r2SCAN run on CoRhGa2 [#123] finished: density = 9.91 g/cm³, energy above competing phases = 3 meV/atom, cohesive energy = 4.42 eV/atom, states at Fermi level = 0.24 per eV per atom
r2SCAN run on RbLuO2 [#194], (0001) slab (remark: may be polar) finished: surface energy = 2.01 J/m²
HSE06 run on Nd3Au3Sb4 [#220] (remark: 4f levels left out) finished: calculated least direct gap = 1.03 eV
r²SCAN+rVV10 run on LaAlN2 [I-42d] finished: formation energy = -1.48 eV per atom
HSE06 run on Li2SiB12C [#46] finished: calculated least direct gap = 3.48 eV
r2SCAN run on BiGaO3 [#87] finished: net magnetic moment = 0.00 μB per atom
HSE06+D3 run on (NH4)8TcO4(IO4)7 [#81] finished: volume = 11.1 Å³ per atom
r2SCAN run on ordered Sr0.25Ca0.75O [#65] finished: shear modulus = 74 GPa, Young's modulus = 181 GPa
r²SCAN+rVV10 run on Mg3Ge2Se2 [#166], (10-14) slab finished: surface energy = 0.63 J/m²
r2SCAN run on Li2PdAl [#131], (111) slab finished: surface energy = 1.11 J/m²
r2SCAN run on hafnium(IV) nitride [#63], (001) slab finished: ionization potential = 5.57 eV
r²SCAN, from the Fermi surface run on HfNiSi [Pnma] finished: mean plasma frequency = 1.11 eV
r2SCAN run on Ni2Hf3S6 [#157] finished: volume = 18.1 Å³ per atom
r²SCAN+U+rVV10 run on LiCuO2 [#14] finished: shear modulus = 65 GPa, Young's modulus = 159 GPa
r²SCANh run on Mg7Cd8SnSi16P32 [P2] finished: formation energy = -0.37 eV per atom
r2SCAN run on rocksalt scandium antimonide [#225] finished: formation energy = -1.12 eV per atom [measured: formation enthalpy = -224 kJ/mol (298 K, direct synthesis calorimetry)]
r2SCAN run on CuP15 [#2] finished: formation energy = -0.05 eV per atom
r²SCAN+U, at the ground state's structure run on Sr2Al2O5 [#46] finished: estimated depth of Ce³⁺'s 5d level below the conduction band = -0.44 eV
HSE06 run on wurtzite-stannite Cu2HgSiS4 finished: formation energy = -0.53 eV per atom
r2SCAN run on Li2Nb7O11 [#164] finished: density = 5.89 g/cm³, cohesive energy = 6.47 eV/atom, states at Fermi level = 0.158 per eV per atom
HSE06 run on Sr4GeO6 [#167] finished: calculated band gap = 4.50 eV
r2SCAN run on ordered CsIn0.5Ga0.5Se2 [#5] finished: shear modulus = 6 GPa, Young's modulus = 16 GPa
r2SCAN run on α-zinc pyrovanadate finished: volume = 13.2 Å³ per atom [measured: Zn2V2O7 (C2/m): volume = 12.71 Å³/atom (diffraction)]
r²SCAN+rVV10 run on Tl2Ge3S4 [#164] finished: bulk modulus = 38 GPa
RPBE run on Ba5Hg3O [#123], (001) slab finished: adsorption energy of N by RPBE = 0.37 eV
r²SCAN+rVV10 run on GaAl2As3 [#9] finished: volume = 22.7 Å³ per atom
r²SCAN+rVV10 run on KThIr3Si3 [#129] finished: shear modulus = 25 GPa, Young's modulus = 61 GPa
r²SCAN+rVV10 run on Sb2SeBr4 [P1], (101) surface finished: surface energy = 0.17 J/m²
revTPSS run on nickel monoboride [#62] finished: net magnetic moment = 0.00 μB per atom
HSE06 run on NaSrAlH2F4 [#150] finished: calculated least direct gap = 4.92 eV, calculated band gap with spin-orbit coupling = 4.86 eV
r2SCAN run on La2IrO6 [P212121] finished: net magnetic moment = 0.00 μB per atom
r2SCAN run on ScZrFeAl3 [R3m] finished: net magnetic moment = 0.21 μB per atom